ScZrSnC(112̄0) in P6₃mc, no. 186 (5.0 Å thick film) was studied in HSE06, where its theoretical band gap equals 0.00 eV.

The (100) surface of AgIn4 in I4/m (10.3 Å film) was studied in HISS, where its theoretical band gap equals 0.00 eV.

Experimentally, bulk CuCd2InSe4 (alloy, F-43m) has a band gap of 1.05 eV. CuCd₂InSe₄(010) in Cm, no. 8 (10.5 Å thick film) was studied in r²SCAN+D3(BJ), where its theoretical band gap equals 0.72 eV.

Within HSE06, Zr₃Pd₅(110) in P4/mmm, no. 123 (7.3 Å thick film) is found to have a theoretical band gap of 0.00 eV.

A film with its surfaces parallel to the (001) planes of Y₂Sb (thickness of about 8 Å, with substitution of the outermost Y by Lu) was studied in LDA, where its theoretical band gap equals 0.00 eV.

Zr₃Mn₃Ge₂Si(101̄0) in P6̄2m, no. 189 (22.7 Å thick film) was studied in HSE06, where its theoretical band gap equals 0.00 eV.

Ga₂AlAsSe₃(010) in Cm, no. 8 (5.8 Å thick film) was studied in LDA (remark: doubtful: the cell's symmetry or starting geometry may have kept it from a lower structure), where its theoretical band gap equals 0.35 eV.

The (110) surface of Fe4Pd4Ni in I4/mmm (11.4 Å film) was studied in HSEsol, where its theoretical band gap equals 0.00 eV.

Experimentally, bulk ZrI2 (α (β-MoTe2 type), P21/m) has a band gap of 0.1 eV (approximate, electrical). A nanosheet of α-ZrI₂ (2 monolayers) was studied in HSE06+D3, where its theoretical band gap equals 0.79 eV.

Fe₂Pd₇(010) in Fmmm, no. 69 (11.3 Å thick film) was studied in HSEsol, where its theoretical band gap equals 0.00 eV.

Within PBEsol, TbCuSb₂ in P4/nmm, no. 129 is found to have a theoretical band gap of 0.00 eV.

IrCo₂Al₄ in R3̄m, no. 166 was studied in vdW-DF, where its theoretical band gap equals 0.00 eV.

Within vdW-DF3-opt2, Zr₂TiNbN₄ in P4mm, no. 99 is found to have a theoretical band gap of 0.00 eV.

A film with its surfaces parallel to the (112̄0) planes of SrMgZn₂Ge₂ (ca. 9 Å thick, in the ordered crystal's own setting) was studied in MS1, where its theoretical band gap equals 0.00 eV.

Within HSE06, Au₃Cu₈ in C2/m, no. 12 is found to have a theoretical band gap of 0.00 eV.

Within r²SCAN+D3(BJ)-ATM, the (001) surface of Ti5Ir6Zn in Immm (6.2 Å film) is found to have a theoretical band gap of 0.00 eV.